Calculated properties

1. NaLiTe [P4/nmm]: PET-OMAD-S (machine-learned potential) lowest optical phonon at the zone centre (negative if imaginary) 68.48 cm⁻¹
2. low cristobalite (silica), at 8 GPa: PBEsol lowest optical phonon at the zone centre (negative if imaginary) 88.94 cm⁻¹, mean electronic relative permittivity 2.705 [observed: SiO2 (P41212) at ambient pressure: electronic permittivity = 2.2 (along c)]